First-principles data

formula & space group & case & experiment & theory & computed smallest direct gap [eV] \\
\hline
(100) Sc$_{5}$InN$_{6}$ surface & C2/m, no. 12 & film thickness 14.3 Å & - & HSE03 & 0.988 \\
(11$\bar{2}$0) wurtzite AlAs surface & - & film thickness 10.1 Å & bulk AlAs (zinc blende, F-43m): smallest direct gap 2.9 eV (photoresponse of surface barrier contact) & DFT-HSE06 & 2.484 \\
GaAlN2 & P3m1 & - & - & HSE06@PBE & 4.101 \\
AgI & Fm$\bar{3}$m, no. 225 & - & AgI (wurtzite, P63mc): band gap 2.8 eV (300 K) & DFT-PBEsol & 2.477 \\
(10$\bar{1}$0) ZrSiC$_{2}$ surface & P6$_{3}$mc, no. 186 & film thickness 14.3 Å & - & HSE06@PBE & 0.893 \\
(110) CsLi$_{2}$Cl$_{3}$ surface & Cmcm, no. 63 & film thickness 7.3 Å & - & DFT-PBEsol & 5.393 \\
Sb$_{4}$SeTe$_{5}$ & C2/m, no. 12 & ultrathin sheet, 1 monolayer & - & DFT (LDA) & 0.888 \\
1T-HfS$_{2}$ & P$\bar{3}$m1, no. 164 & ultrathin sheet, 1 monolayer & - & DFT-r2SCAN & 2.394 \\
(010) HfZrO$_{4}$ surface & P2$_{1}$/m, no. 11 & film thickness 5.4 Å & - & HSE06@PBE & 4.999 \\
(110) chalcopyrite AgGaS$_{2}$ surface & - & film thickness 10.2 Å & bulk AgGaS2 (I-42d): band gap 2.64 eV (optical absorption edge) & HSE06+D3(BJ)-ATM & 2.684 \\
Ga$_{2}$AlNP$_{2}$ & Cm, no. 8 & - & - & DFT-PBE & 0.438 \\
BiSbSeTe2 & P2/m & - & - & r²SCAN+D3(BJ) & 0.315 \\
(010) Ga$_{2}$AlPAs$_{2}$ surface & Imm2, no. 44 & film thickness 6.0 Å & - & DFT-PBE & 0.742 \\
(010) Hg$_{2}$Zn$_{3}$S$_{4}$Se surface & Imm2, no. 44 & film thickness 5.9 Å & - & DFT-PBEsol & 1.067 \\
SnPtS$_{4}$ & P2/m, no. 10 & - & - & PBE+D3(BJ) & 1.115 \\
InAlN$_{2}$ & R$\bar{3}$m, no. 166 & - & Al0.5In0.5N (alloy, wurtzite, P63mc): optical gap 2.56 eV (film, sputtered on sapphire, degenerate n-type 10^20-10^21 cm-3, Burstein-Moss shifted) & DFT-HSE06 & 3.317 \\
(11$\bar{2}$0) CuPt-ordered In$_{2}$SbAs surface & - & film thickness 8.9 Å & InAs0.50Sb0.50 (alloy, zinc blende, F-43m): band gap 0.11 eV (film, 5 K, magneto-infrared transmission) & DFT-HSE06 & 1.345 \\
(010) SrCaH$_{4}$ surface & Pmc2$_{1}$, no. 26 & film thickness 20.8 Å & - & HSE06+D3(BJ) & 3.502 \\
(0001) ScInO$_{3}$ surface & R$\bar{3}$, no. 148 & film thickness 14.5 Å & - & DFT-PBE & 2.797 \\
(110) HfTiO$_{4}$ surface & I4$_{1}$md, no. 109 & film thickness 7.1 Å & - & HSEsol & 4.237 \\
ZrS2 & P21/c & (001) surface, 12.4 Å film & - & HSE06@PBE & 2.185 \\
(100) Cd$_{3}$F$_{2}$Br$_{4}$ surface & I4/mmm, no. 139 & film thickness 4.1 Å & - & DFT-PBE & 1.539 \\
(11$\bar{2}$0) Cd$_{2}$SeTe surface & P3m1, no. 156 & film thickness 4.4 Å & - & HSE06@PBE & 2.950 \\
(001) beta-SnF$_{2}$ surface & - & film thickness 8.2 Å & - & DFT-PBEsol & 4.221 \\